formula & symmetry & case & method & remark & result & experimental value \\
\hline
trigonal Li₂C₂N₂TeSe & P3m1 & - & SCAN0 & - & theoretical direct gap Eg,dir 4.895 eV & - \\
monoclinic MgHg₄Se₂Te₃ & C2/m & - & r2SCAN & doubtful: it includes the strain energy of another functional's geometry & formation energy -0.26 eV per atom & - \\
orthorhombic GaInPAs & P222₁ & - & optB88-vdW & - & ΔE relative to the Pmm2 configuration 0.010 meV/atom & - \\
rhombohedral Y₃AsO₆ & R3̄ & - & HSE06 & doubtful: it includes the strain energy of another functional's geometry & formation energy -3.00 eV per atom & - \\
tetragonal HgMoIr₂ & P4/mmm & - & optB88-vdW & - & electronic density of states near the Fermi level (within about 0.2 eV) 0.558 states/eV per atom; average Fermi velocity 6.049 10⁵ m/s & - \\
rhombohedral Ni₃Cu₂ & R3̄m & - & PBEsol & - & formation energy 0.01 eV per atom & - \\
hexagonal HfW₂ & P6₃/mmc & - & HSE06 & - & mean atomic volume 18.2 Å³ per atom & HfW2 (Fd-3m): volume = 18.08 Å³/atom (diffraction) \\
cubic NaAg₃HfO₄ & P4̄3m & - & MACE-MPA-0 (machine-learned potential) & - & mean atomic volume 20.9 Å³ per atom & - \\
orthorhombic TiSi₂O₆ & C222 & at 5 GPa & PBEsol & doubtful & hole effective mass mh* harmonically averaged over directions 1.985 m_e & - \\
orthorhombic CaPb₂Te₃ & Immm & on the lattice of CaSn2Te3 & WC & - & hole effective mass mh* harmonically averaged over directions 0.149 m_e & - \\
trigonal TiW₂TaCo₈ & P3m1 & - & r2SCAN & - & formation energy -0.05 eV per atom & - \\
Y2CrNiGe4 & Amm2 & - & SevenNet-0 (machine-learned potential) & not the ground state & lowest Γ-point phonon frequency excluding acoustic modes (imaginary reported as negative) -52.21 cm-1 & - \\
Zn6STeSe4 & C2/m & - & PBEsol & - & mean atomic volume 18.7 Å³ per atom & - \\
orthorhombic ScAl₄N₅ & Immm & -3.6% biaxial strain in the (001) plane & MACE-MPA-0 (machine-learned potential) & - & E(ε) − E(0) 40.80 meV/atom; direction-averaged in-plane stress σip (positive for tension) -21.22 GPa & - \\
triclinic C₁₀H₄Cl₅NO₂S & P1̄ & -3% uniaxial strain along [001], other dimensions held & HSE06+D3(BJ) & - & theoretical E_gap 3.23 eV & - \\
orthorhombic MnCo₅Ga₆ & Cmmm & - & PBEsol+DMFT & - & largest local d moment surviving at long times in the paramagnet 1.419 μ_B; largest instantaneous d-electron local moment 2.307 μ_B; quasiparticle mass renormalization 2.032 & - \\
tetragonal HfNbN & P4/nmm & - & PET-OMat-S (machine-learned potential) & without LO-TO splitting & ω_max(Γ) 525 cm-1 & - \\
orthorhombic RbKC₂O₂ & Cmcm & - & PBEsol & - & average electron effective mass 0.64 m_e & - \\
monoclinic Mo₂WIr₃AlGe₂ & Pm & - & HSE06 & - & electronic density of states near the Fermi level (within about 0.2 eV) 0.584 states/eV per atom & - \\
Ta2Nb4As3Bi3 & Cm & - & PET-OMAD-S (machine-learned potential) & - & lowest Γ-point phonon frequency excluding acoustic modes (imaginary reported as negative) 64.85 cm-1 & - \\
tetragonal Ta₈Sn & I4/mmm & - & HSE06 & - & formation energy -0.05 eV per atom & - \\
monoclinic CrPd₃Au & C2/c & spins ferromagnetic & r2SCAN & doubtful: it includes the strain energy of another functional's geometry & formation energy -0.12 eV per atom & - \\
D024 HfPd₃ & - & - & r2SCAN & - & mean atomic volume 15.8 Å³ per atom & volume = 15.57 Å³/atom (diffraction) \\
TaSi7C3Ge5 & R3m & - & PET-MAD-S 1.6 (machine-learned potential) & - & lowest Γ-point phonon frequency excluding acoustic modes (imaginary reported as negative) 39.10 cm-1 & - \\
monoclinic Bi₅GeS₅ & C2/m & - & PBEsol & - & electronic density of states near the Fermi level (within about 0.4 eV) 0.363 states/eV per atom & - \\
CaZrN2 & I-42d & - & r2SCAN & doubtful: the cell is unstable against strain in DFT & Hill shear modulus 24.32 GPa; E_Hill 65.59 GPa; elastic tensor component C11 206.7 GPa; elastic tensor component C12 72.76 GPa; elastic tensor component C13 95.80 GPa; elastic tensor component C33 69.72 GPa & - \\
filled skutterudite CeRu₄Sb₁₂ & - & - & rev-vdW-DF2 & doubtful: the gap is so narrow that the bands may be crossed or inverted & theoretical direct gap Eg,dir 0.124 eV & optical gap = 0.05 eV (filled skutterudite, zero gap from resistivity, optical) \\
orthorhombic Co₂Pt₂Fe & Imm2 & - & PET-OMat-S (machine-learned potential) & - & Hill shear modulus 73.79 GPa; E_Hill 194.0 GPa; Hill-averaged Poisson ratio 0.315; longitudinal wave velocity of the polycrystalline aggregate 4.384 km/s; transverse elastic wave velocity in the polycrystal 2.280 km/s; Debye temperature ΘD from the average sound velocity 321.5 K & - \\
monoclinic Fe₂RuNi₂Cu & C2 & spins up-up-down & BEEF-vdW & - & total magnetic moment per atom 0.28 Bohr magnetons per atom & - \\
Li2TiI6 & P-31m & - & r2SCAN-L & doubtful: it includes the strain energy of another functional's geometry & formation energy -1.20 eV per atom & - \\
orthorhombic YMn₂B₆ & Immm & - & TM & doubtful: it includes the strain energy of another functional's geometry & formation energy -0.61 eV per atom & - \\
GeSi2O6 & C222 & -1.6% biaxial strain in the (001) plane & HSE06@PBE & - & theoretical E_gap 6.65 eV & - \\